First-principles data

Q: What does PBEsol give for a two-dimensional crystal of Bi2SeTe2 (remark: without LO-TO splitting)?
A: The highest-frequency Γ mode without LO–TO splitting is 160 cm-1.

Q: What does PET-OMat-S (machine-learned potential) give for Hf2SiRuN4 (space group Pmmm) (remark: without LO-TO splitting)?
A: The highest-frequency Γ mode without LO–TO splitting is 648 cm-1.

Task: estimate the PET-OMat-S (machine-learned potential) result for SnSb (space group #191) (pressure: 3 GPa) (remark: without LO-TO splitting).
Answer: highest-frequency Γ mode without LO–TO splitting 128 cm-1

Q: What does MACE-MPA-0 (machine-learned potential) give for Hf2PbSrO6 (space group #25) (remark: without LO-TO splitting)?
A: The highest-frequency Γ mode without LO–TO splitting is 752 cm-1.

Task: estimate the rVV10 result for WMoS4 (space group P-6m2) (remark: without LO-TO splitting).
Answer: highest-frequency Γ mode without LO–TO splitting 444 cm-1

Task: estimate the MACE-MPA-0 (machine-learned potential) result for TaNb3N4 (space group C2/m) (remark: without LO-TO splitting).
Answer: highest-frequency Γ mode without LO–TO splitting 568 cm-1

Task: estimate the PET-MAD-S 1.6 (machine-learned potential) result for AlIn2NAs2 (space group #119) (remark: without LO-TO splitting).
Answer: highest-frequency Γ mode without LO–TO splitting 439 cm-1

Task: estimate the MACE-MPA-0 (machine-learned potential) result for Ru2SrBaO6 (space group #44) (remark: without LO-TO splitting).
Answer: highest-frequency Γ mode without LO–TO splitting 568 cm-1

Task: estimate the PBE result for WC-type NbN (space group #187) (-2.4% equibiaxial strain in (10-10)) (remark: without LO-TO splitting).
Answer: highest-frequency Γ mode without LO–TO splitting 575 cm-1

Experimentally, unstrained ZnS (F-43m) has a highest zone-centre phonon of 278 cm⁻¹ (at 16 K, by Raman scattering).
Task: estimate the PBE result for cubic ZnS (+2% (111) biaxial strain, out-of-plane dimension fixed) (remark: without LO-TO splitting).
Answer: highest-frequency Γ mode without LO–TO splitting 247 cm-1

In experiments on Te (P3121), the highest zone-centre phonon is 144 cm⁻¹ (crystalline tellurium (helical chains), Raman spectroscopy).
Q: What does MS2 give for trigonal Te (space group #152) (remark: without LO-TO splitting)?
A: The highest-frequency Γ mode without LO–TO splitting is 133 cm-1.

Q: What does PET-OMat-S (machine-learned potential) give for Fe3CoPt4Ni4 (space group Pmm2) (remark: without LO-TO splitting)?
A: The highest-frequency Γ mode without LO–TO splitting is 255 cm-1.

Task: estimate the PBE+D3(BJ) result for MoWS3Se (space group #156) (-4.5% (0001) biaxial strain, out-of-plane dimension fixed) (remark: without LO-TO splitting).
Answer: highest-frequency Γ mode without LO–TO splitting 481 cm-1

When PbS (Fm-3m) is measured, the highest zone-centre phonon is 65.04 cm⁻¹ (300 K, zone-centre TO phonon).
Task: estimate the revPBE result for rocksalt PbS (remark: doubtful: the differences between the cells may be largely numerical noise or rounding; without LO-TO splitting).
Answer: highest-frequency Γ mode without LO–TO splitting 61 cm-1

Measurements on InN (F-43m) find a highest zone-centre phonon of 457 cm⁻¹ (film, Raman scattering).
Task: estimate the GFN1-xTB (tight binding) result for zincblende InN (-1% equibiaxial strain in (001)) (remark: without LO-TO splitting).
Answer: highest-frequency Γ mode without LO–TO splitting 429 cm-1

Task: estimate the PET-OMat-S (machine-learned potential) result for PtPdSi2 (space group P21/m) (-2% biaxial strain in the (010) plane) (remark: without LO-TO splitting).
Answer: highest-frequency Γ mode without LO–TO splitting 396 cm-1

In the lab, RbBr (Fm-3m) shows a highest zone-centre phonon of 88 cm⁻¹ (film, far-infrared transmission).
Q: What does LDA give for RbBr (space group #221) (under +2.25% shear between [001] and [110]) (remark: without LO-TO splitting)?
A: The highest-frequency Γ mode without LO–TO splitting is 96 cm-1.

Experiment gives AlB2 (P6/mmm) a highest zone-centre phonon of 980 cm⁻¹ (hexagonal AlB2-type, Raman scattering).
Q: What does PET-OMAD-S (machine-learned potential) give for AlB2 (space group #191) (remark: without LO-TO splitting)?
A: The highest-frequency Γ mode without LO–TO splitting is 939 cm-1.

Experimentally, unstrained TiO2 (anatase, I41/amd) has a highest zone-centre phonon of 639 cm⁻¹ (powder, Raman).
Task: estimate the GFN1-xTB (tight binding) result for TiO2 (anatase) (uniaxially strained by -2.25% along [001]) (remark: without LO-TO splitting).
Answer: highest-frequency Γ mode without LO–TO splitting 529 cm-1

Q: What does PET-OMat-S (machine-learned potential) give for WRbO3 (space group #221) (remark: without LO-TO splitting)?
A: The highest-frequency Γ mode without LO–TO splitting is 524 cm-1.

Measurements on MoSSe (P3m1) find a highest zone-centre phonon of 442 cm⁻¹ (film, 1 layer, 10 K, Raman).
Q: What does LDA give for MoSSe (space group #187) (+1.5% equibiaxial strain in (0001)) (remark: without LO-TO splitting)?
A: The highest-frequency Γ mode without LO–TO splitting is 455 cm-1.

Q: What does PET-OMAD-S (machine-learned potential) give for CsGaSeTe (space group Fmmm) (remark: without LO-TO splitting)?
A: The highest-frequency Γ mode without LO–TO splitting is 242 cm-1.

Q: What does rigid-ion Morse (force field) give for CaZn3O4 (space group R3m) (remark: without LO-TO splitting)?
A: The highest-frequency Γ mode without LO–TO splitting is 707 cm-1.

Measurements on unstrained Al2O3 (corundum, R-3c) find a highest zone-centre phonon of 751 cm⁻¹ (ceramic, Raman backscattering).
Q: What does PBE give for theta-Al2O3 (space group C2/m) (+1% uniaxial strain along [010]) (remark: without LO-TO splitting)?
A: The highest-frequency Γ mode without LO–TO splitting is 800 cm-1.

Q: What does PBE give for a two-dimensional crystal of VS2 (cell parameters taken from SnS2) (remark: without LO-TO splitting)?
A: The highest-frequency Γ mode without LO–TO splitting is 243 cm-1.

Task: estimate the PBEsol result for CuAu-I ordered InGaAs2 (space group P-4m2) (+0.8% biaxial strain in the (001) plane) (remark: without LO-TO splitting).
Answer: highest-frequency Γ mode without LO–TO splitting 235 cm-1

Task: estimate the MACE-MPA-0+D3(BJ) (machine-learned potential) result for HfZr3O8 (space group P1) (remark: without LO-TO splitting).
Answer: highest-frequency Γ mode without LO–TO splitting 708 cm-1

Q: What does PBE give for NaYSe2 (space group R-3m) (on the lattice of NaYS2) (remark: without LO-TO splitting)?
A: The highest-frequency Γ mode without LO–TO splitting is 236 cm-1.

In the lab, InAs (F-43m) shows a highest zone-centre phonon of 216.3 cm⁻¹ (Raman line scan).
Task: estimate the PBEsol result for rock-salt InAs (space group Fm-3m) (remark: without LO-TO splitting).
Answer: highest-frequency Γ mode without LO–TO splitting 122 cm-1

Q: What does PET-OMAD-S (machine-learned potential) give for TaTi6Sc (space group #187) (remark: without LO-TO splitting)?
A: The highest-frequency Γ mode without LO–TO splitting is 254 cm-1.

Task: estimate the PET-OMAD-S (machine-learned potential) result for TiHfSi4N8 (space group #6) (remark: without LO-TO splitting).
Answer: highest-frequency Γ mode without LO–TO splitting 1036 cm-1

Task: estimate the MACE-MPA-0 (machine-learned potential) result for Ni9PtRuMn (space group #99) (remark: without LO-TO splitting).
Answer: highest-frequency Γ mode without LO–TO splitting 239 cm-1